First-principles data

[PET-MAD-S 1.6 (machine-learned potential)] ordered W₀.₅Mo₀.₅O₃ in P4/nmm, No. 129, P = 5 GPa: atomic volume = 13.5 Å^3/atom
[rev-vdW-DF2] β-BiI, under biaxial strain of +1% in the (100) plane: atomic volume = 41.0 Å^3/atom; vs measured: unstrained BiI (C2/m): volume = 39.78 Å³/atom (diffraction)
[WC] Ta₅CrC₆ (tantalum chromium carbide) in Cmmm, No. 65: atomic volume = 10.7 Å^3/atom
[optB88-vdW] LaPd₂Ge₂ (lanthanum palladium germanide) in I4/mmm, No. 139, -3% [001] uniaxial strain: atomic volume = 20.1 Å^3/atom